Calculated properties

K2HgSnSe4 (I-42m) (+3% biaxial strain in the (001) plane, other dimensions held) was studied in PET-MAD-S 1.6 (machine-learned potential) (remark: without LO-TO splitting), where its top optical phonon equals 230 cm-1.
Ni3Zn (Pm-3m) was studied in MACE-MPA-0 (machine-learned potential), where its lowest optical phonon at the zone centre (negative if imaginary) equals 156.5 cm⁻¹.
F6 Mo1 V1 (R-3) (under uniaxial strain of +2.25% in the [11-20] direction) was studied in PBEsol, where its volume equals 13.6 Å³/atom.
Cs2 O2 S2 W1 (C2/c) (-0.75% biaxial strain parallel to (001)) was studied in HSE06, where its calculated band gap equals 3.66 eV.
Within PET-OMat-S (machine-learned potential), Au3 Ca1 Si1 (I4mm) (remark: without LO-TO splitting) is found to have a top optical phonon of 345 cm-1.
ScAgS2 (P3m1) was studied in PBEsol, where its elastic Debye temperature equals 271.4 K.
Within PBEsol, Cs2 Pt1 S2 (Immm) is found to have a hole mass (harmonic mean over directions) of 0.981 m_e, a shear modulus (Hill average) of 17.49 GPa, a Young's modulus (Hill average) of 45.25 GPa, a Poisson's ratio (Hill average) of 0.293 and a longitudinal speed of sound in a polycrystal of 3.093 km/s.
C1 Si1 Sn1 Ti1 (R3m) was studied in TM, where its density of states within about 0.2 eV of the Fermi level equals 0.745 states/eV per atom, its mean Fermi velocity equals 2.257 10⁵ m/s, its spin polarisation near the Fermi level equals 8.23 % and its largest spin moment on one atom equals 0.225 μB.
Within HSE06, wurtzite indium(III) antimonide is found to have a calculated smallest direct gap of 0.341 eV. In the lab, InSb (zincblende, F-43m) shows a band gap of 0.18 eV (298 K).
Ba1 Br1 Pt1 Sr1 (P21/m) was studied in r2SCAN, where its density equals 6.363 g/cm³, its mean distance to the nearest neighbour equals 3.162 Å, its lattice constant a equals 6.356 Å, its lattice constant b equals 4.574 Å, its lattice constant c equals 9.099 Å and its β of the conventional cell equals 99.46 °.
Within M08-HX, InAl3Sb4 (I-42m) is found to have a calculated smallest direct gap of 3.442 eV.
I1 O6 Rh1 Sr1 (P312) was studied in r2SCAN, where its hole mass (harmonic mean over directions) equals 3.545 m_e.
Mg1 Pb4 S2 Se3 (Immm) was studied in LDA (remark: doubtful: it includes the strain energy of another functional's geometry), where its energy of formation equals -0.68 eV/atom.
La2MnZnN (P4/mmm) was studied in PET-OMat-S (machine-learned potential), where its shear modulus (Hill average) equals 38.84 GPa, its Young's modulus (Hill average) equals 100.2 GPa, its Poisson's ratio (Hill average) equals 0.290, its longitudinal speed of sound in a polycrystal equals 4.430 km/s, its transverse speed of sound in a polycrystal equals 2.410 km/s and its elastic Debye temperature equals 292.6 K.
Hf1 K2 Nb1 O6 (Fm-3m) was studied in MACE-MPA-0 (machine-learned potential) (remark: without LO-TO splitting), where its top optical phonon equals 791 cm-1.
Within r2SCAN, SnSiO4 (I-4) (-3.6% uniaxial strain along [100]) is found to have an energy relative to the unstrained cell of 3.100 meV/atom and a uniaxial stress, positive in tension of -1.196 GPa.
Within r2SCAN+D3(BJ), Bi1 S1 Sb1 Te2 (Cm) (under uniaxial strain of +2% in the [010] direction) is found to have an energy relative to the unstrained cell of 2.309 meV/atom and a uniaxial stress, positive in tension of 1.195 GPa.
ZrPtGe2 (P4/nmm) (on the lattice of ZrCoGe2) was studied in PBEsol, where its density of states within about 0.2 eV of the Fermi level equals 0.399 states/eV per atom.
Within PBEsol, CsLiS (R-3m) is found to have a calculated band gap of 1.28 eV.
Be1 Cd2 Te4 Zn1 (I-4) was studied in PBEsol, where its energy of formation equals -0.37 eV/atom.
bismuth oxytelluride (Bi2O2Te) (I4/mmm) was studied in HSE03, where its volume equals 20.1 Å³/atom.
Within LDA, ordered Zn0.5Cd0.5S (P-4m2) (remark: doubtful) is found to have a mean electronic relative permittivity of 6.470 and a long-wavelength refractive index (mean over directions) of 2.544.
Within PBEsol, F2 O2 P1 Y1 (P-4m2) (remark: without LO-TO splitting) is found to have a top optical phonon of 532 cm-1.
Within PET-OMAD-S (machine-learned potential), ordered Ba0.25Sr0.75NiSi (I4mm) (remark: without LO-TO splitting) is found to have a top optical phonon of 355 cm-1.
Within r2SCAN, Au2 Cd1 Si1 Te4 (I-42m) (using the Au2ZnSiTe4 cell parameters) (remark: without LO-TO splitting) is found to have a top optical phonon of 356 cm-1.
Within HSEsol, rutile hafnia (-2% biaxial strain parallel to (001)) is found to have a calculated smallest direct gap of 5.617 eV. As measured, unstrained HfO2 (monoclinic, P21/c) has a smallest direct gap of 5.61 eV (powder, 300 K, diffuse reflectance).
SO2 (P212121) (at 4 GPa) was studied in vdW-DF-C09, where its volume equals 12.9 Å³/atom. Experimentally, SO2 (Aea2) at ambient pressure has a volume of 18.45 Å³/atom (143 K, diffraction).
Ta2VB4 (Immm) was studied in RPA@r2SCAN, where its energy of formation equals -0.77 eV/atom.
Within HSE06, ordered SrAg3Al0.5Ga1.5 (P-6m2) is found to have a highest zone-centre vibration of the computed cell of 256.3 cm⁻¹ and an energy of mixing from SrAg3Ga2 and SrAg3Al2 in the P6/mmm structure of 1.899 meV/atom.
Si1 V1 W1 (I4mm) was studied in HSE06, where its bulk modulus equals 246 GPa.
LaTlS2 (R-3m) was studied in PBEsol, where its volume equals 28.0 Å³/atom.
Within PBEsol, MgHgC4N4S4 (I-4) is found to have a mean electron mass of 2.05 m_e.